PET-MAD-S 1.6 (machine-learned potential) predicts that rhombohedral LiAg in R-3m, No. 166 has a mean atomic volume of 16.0 Å3/atom. In the lab, LiAg (Pm-3m) shows a volume of 15.90 Å³/atom (diffraction).